Simulation summary

Q: What does PET-MAD-S 1.6 (machine-learned potential) give for InAuTe2 (P3m1)?
A: The volume per atom is 33.9 Å³ per atom.

Task: estimate the DFT (PBE) result for ZnCdO2 (R3m).
Answer: volume per atom 14.5 Å³ per atom

Task: estimate the PBE+D3(BJ) result for MoZrTeO8 (P3m1).
Answer: volume per atom 16.7 Å³ per atom

Task: estimate the DFT-LDA result for TiGeO4 (Cmmm).
Answer: volume per atom 9.7 Å³ per atom

Q: What does PET-OMAD-S+D3(BJ) (machine-learned potential) give for Al4AsPSb2 (Pm)?
A: The volume per atom is 24.3 Å³ per atom.

Task: estimate the MACE-MPA-0 (machine-learned potential) result for HfZr2TiO8 (P-42m).
Answer: volume per atom 11.2 Å³ per atom

Q: What does BLYP give for vacancy-ordered double perovskite PtRb2I6?
A: The volume per atom is 43.7 Å³ per atom.
In experiments on it, the volume is 39.20 Å³/atom (diffraction).

Task: estimate the PET-OMAD-S (machine-learned potential) result for GaCsS2-mC16.
Answer: volume per atom 30.2 Å³ per atom
As measured, GaCsS2 (C2/c) has a volume of 30.83 Å³/atom (diffraction).

Task: estimate the MACE-MPA-0 (machine-learned potential) result for NiFeMn (Pmmm).
Answer: volume per atom 11.3 Å³ per atom

Q: What does MACE-MPA-0 (machine-learned potential) give for W2RuZr3Si3 (Amm2)?
A: The volume per atom is 16.5 Å³ per atom.

Task: estimate the DFT (PBE) result for Sr4Se3S (Pm-3m).
Answer: volume per atom 30.4 Å³ per atom

Q: What does DFT (PBE) give for Zn3Cd2PbSe6 (Cm)?
A: The volume per atom is 27.0 Å³ per atom.

Q: What does PET-OMat-S (machine-learned potential) give for AlGaP2 (P-4m2)?
A: The volume per atom is 20.9 Å³ per atom.

Task: estimate the DFT (r2SCAN) result for SiGe5N8 (I-4).
Answer: volume per atom 11.0 Å³ per atom

Task: estimate the PET-OMat-S (machine-learned potential) result for InGaP2 (P3m1).
Answer: volume per atom 23.6 Å³ per atom

Task: estimate the DFT (PBEsol) result for NiPdSi2 (P21).
Answer: volume per atom 12.6 Å³ per atom